With DFT (LDA), we obtain for layered perovskite Sr2MoO4 (I4/mmm) (at 2 GPa) a volume per atom of 13.3 Å³/atom. With DFT-r2SCAN, we obtain for RuNbO4 (I-4m2) a volume per atom of 12.3 Å³/atom. With DFT-r2SCAN, we obtain for BaCu$_{2}$O$_{2}$ (I4$_{1}$/amd) (biaxially strained by -4.5% in the (100) plane) a harmonic average of the effective mass of holes over crystal directions of 0.799 m_e, a strain energy of 36.34 meV atom⁻¹ and an avg. in-plane stress (+ = tension) of -8.217 GPa. Calculations on LiAgGeS$_{3}$ (P2$_{1}$) with DFT-r2SCAN yield a calculated direct gap E$_{g}$,dir of 2.171 eV. With PBE+D3(BJ), we obtain for Hg2CdTe3 (P3m1) a ΔH$_{f}$ of -0.19 eV atom⁻¹. Calculations on BaCoSO (Cmcm) with DFT-PBE yield a density of states within about 0.2 eV of the Fermi energy of 0.467 states/eV per atom, a spin polarization near the Fermi level of -85.53 % and a largest single-site spin moment (m$_{max}$) of 2.350 μB. In experiments on it, the ordered moment is 3.017 μB (orthorhombic, BaZnSO type, single crystal, for Co, 100 K, neutron Laue diffraction refinement). With r²SCAN+D3(BJ)-ATM, we obtain for ordered Sr$_{0.5}$Ca$_{0.5}$TiO$_{3}$ (I-42m) (biaxially strained by -3.6% in the (001) plane) a harmonic average of the effective mass of holes over crystal directions of 0.883 m_e, a strain energy of 32.93 meV atom⁻¹ and an avg. in-plane stress (+ = tension) of -13.37 GPa. With LDA+U, we obtain for NaGdO$_{2}$ (I4$_{1}$/amd) ((001) in-plane biaxial strain of +3%, no out-of-plane cell relaxation) a net spin moment of 1.75 μB per atom. With DFT-PBEsol, we obtain for NiPd$_{2}$In (F-43m) a volume per atom of 14.7 Å³/atom. With PW91, we obtain for WV$_{3}$O$_{8}$ (Pmmm) a net spin moment of 0.35 μB per atom. With DFT-r2SCAN, we obtain for PdPtSi$_{2}$ (Pmc2$_{1}$) (keeping the PdNiSi$_{2}$ lattice) a density of states within about 0.2 eV of the Fermi energy of 0.215 states/eV per atom. Calculations on Ti3W2VN6 (Amm2) with DFT-PBE yield a calculated band gap of 0.00 eV. Calculations on ordered TaSi$_{1.5}$Ge$_{1.5}$C (Imm2) with DFT-PBE yield a density of states within about 0.2 eV of the Fermi energy of 0.395 states/eV per atom. With DFT-PBE, we obtain for ordered Sr$_{0.5}$Ca$_{0.5}$HfO$_{3}$ (I-42m) (keeping the SrCaTi$_{2}$O$_{6}$ lattice) (remark: doubtful) a harmonic average of the effective mass of holes over crystal directions of 0.839 m_e. Calculations on a two-dimensional crystal of ordered W$_{0.5}$Mo$_{0.5}$S$_{2}$ (uniaxial strain ε$_{xx}$ = -1%, x ∥ shortest lattice vector) with MACE-MPA-0 (machine-learned potential) yield a strain energy of 1.411 meV atom⁻¹ and a uniaxial stress (tension positive) of -1.532 N/m. With HSEsol, we obtain for CdCr$_{2}$Te$_{4}$ (Fd-3m) a net spin moment of 0.86 μB per atom. Calculations on WMoTe4 (P-6m2) with rev-vdW-DF2 yield a conduction-band effective mass of 0.46 m_e. With SevenNet-l3i5 (machine-learned potential), we obtain for ordered Mg$_{1.5}$Cd$_{1.5}$MnO$_{4}$ (Pmm2) (remark: not the ground state) a lowest zone-centre optic mode frequency (negative when imaginary) of 72.02 1/cm. With DFT-PBEsol, we obtain for In$_{2}$GaN$_{3}$ (Cm) (biaxially strained by -1% in the (010) plane) a volume per atom of 13.9 Å³/atom. With PBE+D3(BJ), we obtain for MnO$_{2}$ (I4$_{1}$/amd) (remark: not the ground state; doubtful: the average over energy may be far from the value at the Fermi level itself, and can even change the other way) a density of states within about 0.2 eV of the Fermi energy of 0.129 states/eV per atom and a spin polarization near the Fermi level of 96.35 %. Calculations on ordered In$_{0.125}$Ga$_{0.625}$Al$_{0.25}$S (P3m1) with PET-OMAD-S+D3(BJ) (machine-learned potential) yield a lowest zone-centre optic mode frequency (negative when imaginary) of 18.26 1/cm. With DFT-r2SCAN, we obtain for Ba$_{4}$Mn$_{3}$F$_{14}$ (P-62m) a calculated band gap on the k-point mesh, which may exceed the true gap (0 if below 0.1 eV) of 3.42 eV. With PBE+D3(BJ), we obtain for ordered W$_{0.5}$Mo$_{0.5}$Se$_{2}$ (P-6m2) (biaxially strained by +1.2% in the (0001) plane) a strain energy of 3.757 meV atom⁻¹ and an avg. in-plane stress (+ = tension) of 2.597 GPa. Calculations on KMgBi (P4/nmm) with AM05 yield a volume per atom of 33.7 Å³/atom. Calculations on willemite-II Si$_{3}$N$_{4}$ (-0.75% uniaxial deformation along [111]) with DFT-PBEsol yield a volume per atom of 9.6 Å³/atom. Measurements on unstrained Si3N4 (P63/m) find a volume of 10.42 Å³/atom (diffraction). Calculations on MoRuSi (F-43m) with DFT-PBE yield a Hill shear modulus of 75.80 GPa, a polycrystalline Young's modulus (Hill) of 203.2 GPa, an elastic tensor component C$_{11}$ of 284.0 GPa, an elastic tensor component C$_{12}$ of 176.3 GPa, an elastic tensor component C$_{44}$ of 95.33 GPa and a Poisson's ratio (Hill) of 0.340. Calculations on VSnS4 (C2/m) with LDA (VWN) yield a density of states within about 0.2 eV of the Fermi energy of 0.511 states/eV per atom, a spin polarization near the Fermi level of 33.07 % and a largest single-site spin moment (m$_{max}$) of 0.531 μB. With DFT-PBEsol, we obtain for La3Ni4Si4 (Immm) (+1% biaxial strain in the (001) plane) a volume per atom of 18.1 Å³/atom. Calculations on ordered In$_{0.75}$Al$_{0.25}$P (P3m1) with HSEsol yield a calculated direct gap E$_{g}$,dir of 1.880 eV. When In0.75Al0.25P (alloy, P63mc) is measured, the band gap is 2.05 eV (nanostructure, 300 K, cathodoluminescence). Calculations on skutterudite Ru₄CeP₁₂ (external pressure of 6 GPa) with DFT-r2SCAN yield a lowest zone-centre optic mode frequency (negative when imaginary) of 92.10 1/cm. Calculations on HfTi$_{2}$Nb$_{3}$N$_{6}$ (C2/m) (-2% uniaxial deformation along [001]) with DFT-PBEsol yield a volume per atom of 10.2 Å³/atom. With DFT-PBEsol, we obtain for GaP (R-3m) (biaxially strained by +1.5% in the (0001) plane) (remark: doubtful) an average high-frequency dielectric constant of 12.79 and a n$_{∞}$ (orientational average) of 3.576. In experiments on unstrained GaP (F-43m), the electronic permittivity is 9.1 (300 K). In experiments on unstrained GaP (sphalerite, F-43m), the refractive index is 3.37.